Crystal  Space group  System  measured  Method  Remark  Result
Bi2SbTe  R-3m  neutral Bi vacancy, Bi-rich  -  r2SCAN+rVV10  -  formation energy -0.15 eV
NdBi2O4Cl  P4/mmm  -  -  r2SCAN  -  density 7.84 g/cm³; energy above competing phases -60 meV/atom
CoNi4  R-3m  -  -  r2SCAN  -  bulk modulus 220 GPa
(111)-oriented monoclinic La24In7SbO48 surface  Cm, monoclinic  -  -  r2SCAN  may be polar  surface energy 0.92 J/m2
hexagonal InGaO3  P63/mmc  neutral O vacancy, O-rich  -  r2SCAN  -  formation energy 4.66 eV
TeBrCl  P21/c  -  -  r2SCAN+rVV10  -  formation energy -0.34 eV/atom
monoclinic nickel diphosphate (Ni2P2O7)  C2/m, monoclinic  -  -  r2SCAN+U  -  shear modulus 69 GPa; Young's modulus 178 GPa
(110)-oriented cubic Ta2ReTc surface  Fm-3m, cubic  -  -  r2SCAN  -  work function 4.74 eV
monoclinic Ag2HgSnSe2S2  C2, monoclinic  -  -  r2SCAN+rVV10  -  flatness of the equilibrium shape 1.21; share of the equilibrium shape on its main form of face 30 %; mean surface energy of the equilibrium shape 0.412 J/m²
BaCo2(AsO4)2  R-3  -  -  r2SCAN  -  shear modulus 40 GPa; Young's modulus 100 GPa
hexagonal Ca3SbBO3  P6_3/mmc, hexagonal  -  -  DD-RSH-CAM with spin-orbit coupling  -  computed band gap 3.27 eV
monoclinic RuIn15Ga16Sb32  C2, monoclinic  -  -  r2SCAN+rVV10  -  density 5.69 g/cm³; energy above competing phases 54 meV/atom; cohesive energy 3.04 eV/atom; states at Fermi level 0.00 per eV per atom
hexagonal Zr2GaC  P6_3/mmc, hexagonal  bromine in an interstitial position (Br(i))  -  r2SCAN  -  change of the cell's net moment with one Br atom added 0.00 μB
orthorhombic DyNiSi2  Cmcm, orthorhombic  -  -  r2SCAN  4f moments left out  net magnetic moment 0.00 μB/atom
Sc2Ir3Ge5  Ibam  no spin  -  r2SCAN  -  formation energy -0.61 eV/atom
BaMo(PO4)2  C2/m  -  -  r2SCAN+U  -  density 4.13 g/cm³; energy above competing phases -19 meV/atom
CrNiRh2  P4/mmm  (221) surface  -  r2SCAN  -  work function 4.44 eV
monoclinic PtC8S4F12  P2_1/c, monoclinic  -  -  r2SCAN+D4  -  bulk modulus 11 GPa
Mg3MnNi2  Fd-3m  (110) surface, slab: large  -  r2SCAN  -  adsorption energy of COOH by r2SCAN -2.49 eV; adsorption energy of HCOO by r2SCAN -3.56 eV; adsorption energy of COOH less that of HCOO by r2SCAN 1.069 eV
monoclinic Cu2CdSnSeS3  Cm, monoclinic  -  -  HSE06 with spin-orbit coupling  -  excess of the least direct gap over the band gap by HSE06 with spin-orbit coupling 0.00 eV; narrowing of HSE06's band gap by spin-orbit coupling 0.02 eV
(11-2)-oriented monoclinic As4Te4 surface  P2_1/c, monoclinic  -  -  r2SCAN+rVV10  -  surface energy 0.24 J/m2
(0001)-oriented trigonal Co2Al2Si surface  P-3m1, trigonal  -  -  RPBE  -  adsorption energy of OH by RPBE -0.82 eV; adsorption energy of Cl by RPBE -1.28 eV; adsorption energy of Cl less that of OH by RPBE -0.46 eV
monoclinic rhodium diarsenide (RhAs2)  P2_1/c, monoclinic  -  density 8.15 g/cm³ (CoSb2 type, X-ray density, X-ray diffraction)  r2SCAN+rVV10  -  density 8.09 g/cm³; energy above competing phases -70 meV/atom; cohesive energy 4.56 eV/atom
pavonite (AgBi3S5)  -  -  volume 24.56 Å³/atom (293 K, diffraction)  HSE06  -  volume 25.2 Å³/atom